First-principles data

crystal	space group	case	theory	remark	result	experiment
GaAs	-	-	MACE-MPA-0 (machine-learned potential)	-	mean atomic volume 23.6 Å³ per atom	volume = 22.59 Å³/atom (diffraction)
ordered W0.5Mo0.5N	Pmm2, orthorhombic	-3% biaxial strain in the (100) plane	optB86b-vdW	-	E_strain 46.08 meV per atom; mean in-plane stress (negative in compression) -25.02 GPa	-
TaNbCN	Pm	-1.5% uniaxial strain along [100]	DFT-r2SCAN	-	d_max from N to its first coordination shell 2.159 angstrom; mean ε_trans 0.496 %	-
ZrW2MoN4	P2/m	-	PET-OMAD-S (machine-learned potential)	-	formation energy -0.73 eV atom⁻¹	-
vacancy-ordered double perovskite Rb2TiCl6	Fm-3m, cubic	-	DFT (LDA)	-	computed minimum vertical band gap 1.975 eV	-
ordered AgIn0.5Ga0.5Te2	Ama2, orthorhombic	+2% biaxial strain in the (001) plane	DFT-PBE	-	d_max from Te to its first coordination shell 3.000 angstrom; perpendicular strain ε_⊥ along the (001) normal -2.733 %	-
Pb3GeSn2	P3m1	at 2 GPa	DFT-PBE	-	mean atomic volume 35.6 Å³ per atom	-
GaAl6PAs6	Imm2, orthorhombic	+1.5% shear strain between [010] and [100]	DFT-PBE	doubtful	effective mass of electrons 0.36 m_e	-
chalcopyrite CuGaSe2	I-42d, tetragonal	-	DFT-r2SCAN	-	mean atomic volume 21.8 Å³ per atom	volume = 21.76 Å³/atom (293 K, diffraction)
Ba3HfZr2O9	Cmmm, orthorhombic	-3% biaxial strain in the (001) plane	DFT-PBEsol	-	mean atomic volume 14.0 Å³ per atom	-
Fe3Co3Zn2C2	P4mm	-	PET-OMat-S (machine-learned potential)	-	formation energy -0.03 eV atom⁻¹	-
LiAlCr4S8	F-43m, cubic	-	MACE-MPA-0 (machine-learned potential)	-	mean atomic volume 18.1 Å³ per atom	-
FePb2TaSe6	Fm-3m	-	DFT-PBE	-	magnetic moment 0.41 Bohr magnetons per atom	-
Li8HfO6	R-3, rhombohedral	+1% biaxial strain in the (0001) plane	DFT-PBEsol	-	direction-averaged hole mass m_h (harmonic mean) 1.207 m_e; E_strain 1.143 meV per atom; mean in-plane stress (negative in compression) 2.017 GPa	-
Mn3BN3	P4/mmm	-	DFT-r2SCAN	doubtful: it includes the strain energy of another functional's geometry	formation energy -0.30 eV atom⁻¹	-
LaAlO3	C2/m, monoclinic	-	DFT-PBE	-	volumetric mass density 5.129 g cm⁻³; mean nearest-neighbour distance 1.993 angstrom; a-axis lattice constant 13.57 angstrom; b 3.508 angstrom; c 6.474 angstrom; β angle of the conventional unit cell 115.9 °	LaAlO3 (pseudocubic perovskite, R-3c): density = 6.51 g/cm³ (single crystal, 298 K)
TaWRh6	P4/mmm	-	PET-OMat-S (machine-learned potential)	-	C44 185.9 GPa; polycrystalline Poisson's ratio ν (Hill average) 0.261; longitudinal wave velocity of the polycrystalline aggregate 5.724 km/s; aggregate shear-wave velocity V_S 3.254 km/s; Θ_D (elastic) 441.0 K	-
VW2Si6	C2/m	-	PET-OMat-S (machine-learned potential)	without LO-TO splitting	maximum zone-center phonon frequency (no LO-TO splitting) 421 cm^-1	-
HfNbCN	P4/mmm, tetragonal	-	DFT-PBE	-	volumetric mass density 10.71 g cm⁻³; mean nearest-neighbour distance 2.250 angstrom; a-axis lattice constant 3.182 angstrom; c 4.553 angstrom; average nearest-neighbor distance at the 6-coordinate Hf site 2.259 angstrom	-
CoSe	P6_3/mmc, hexagonal	-	DFT-PBE	-	density of states within about 0.2 eV of the Fermi energy 1.000 states/eV per atom; mean Fermi velocity ⟨v_F⟩ 3.368 10⁵ m/s	-
Zr3N4	I-43d	-	DFT-r2SCAN	-	mean atomic volume 15.9 Å³ per atom	-
ZrSnN2Cl2	-	two-dimensional crystal, +2% biaxial strain in its plane	DFT-PBE	-	electron affinity χ 5.67 eV	-
AlB2-type YB2	-	-1% uniaxial strain along [11-20]	PET-MAD-S 1.6 (machine-learned potential)	-	mean atomic volume 12.1 Å³ per atom	unstrained YB2 (P6/mmm): volume = 11.98 Å³/atom (diffraction)
TiIr3Si3Ge	Pm, monoclinic	-	SevenNet-0 (machine-learned potential)	doubtful: it relaxed to a cell whose proportions differ from the given one's by over 8%	Hill shear modulus 26.12 GPa; Young's modulus (Voigt–Reuss–Hill average) 72.27 GPa	-